Compound	Space group	measured	Theory	Remark	Net moment [μB/atom]
Ag₂HfVO₅	No. 147	-	r2SCAN+U	-	0.0
LaRhCuZn	No. 10	-	r2SCAN+rVV10	-	0.0
ScS₂	No. 14	-	r2SCAN+rVV10	-	0.0
AlWO₅	No. 7	-	HSE06+D3	-	0.0
PdCrSe3	P21/m	-	r2SCAN+rVV10	the magnetic order is undecided	0.6
Co2GeS4	Pmn21	-	r2SCAN meta-GGA	-	0.0
MnAu₆Zn	No. 123	-	r2SCAN meta-GGA	-	0.0
TlCu₃O₄	No. 225	-	r2SCAN+U	-	0.0
Y3WN5	P4/nmm	-	r2SCAN meta-GGA	-	0.0
CaTi₅Ag	No. 11	-	r2SCAN meta-GGA	-	0.0
Zr₃Cu₅	No. 123	-	r2SCAN meta-GGA	the magnetic order is undecided	0.0
Ca₃O₂	No. 193	-	r2SCAN meta-GGA	-	0.0
LaCu₃O₆	No. 14	-	r2SCAN meta-GGA	-	0.0
BiGaO3	Pm-3m	-	r2SCAN meta-GGA	-	0.0
Mn₆Fe₁₇O₃₂	No. 2	-	r2SCAN+U	-	1.0
TiW3Si2	P3212	-	r2SCAN meta-GGA	-	0.0
Sb3Te5	P-3m1	-	r2SCAN+rVV10	-	0.0
Fe5AgSe2	Amm2	-	r2SCAN+rVV10	the magnetic order is undecided	0.0
PmP₂O₆Br	No. 96	-	r2SCAN meta-GGA	4f moments left out	0.0
GeS₄	No. 81	-	r2SCAN+rVV10	-	0.0
CrGe₃	No. 136	-	r2SCAN meta-GGA	-	0.0
CrSn₃P₄	No. 166	-	r2SCAN+rVV10	the magnetic order is undecided	0.5
Fe₂Rh₃Si	No. 10	-	r2SCAN meta-GGA	-	1.2
WNiB	No. 62	-	r2SCAN meta-GGA	-	0.0
Eu2Y2Se5	Cmcm	-	r2SCAN meta-GGA	the magnetic order is undecided	1.6
columbite-type nickel(II) metavanadate	-	-	r2SCAN+U	the magnetic order is undecided	0.2
SrCoMoN₃	No. 2	-	r2SCAN+rVV10	-	0.0
KLiO₂	No. 59	-	r2SCAN meta-GGA	-	0.0
HfGeF₈	No. 51	-	r2SCAN+rVV10	-	0.0
NbVS₃	No. 149	-	r2SCAN+rVV10	the magnetic order is undecided	0.0
CuFeO₂ (copper(I) ferrite)	No. 33	CuFeO2 (delafossite, rhombohedral, R-3m): saturation moment per atom = 1.25 μB (powder, in a saturating field, 8 K, pulsed-field magnetization)	HSE06 hybrid DFT	-	0.0
ZrMnP₂S	No. 59	-	r2SCAN+rVV10	-	0.0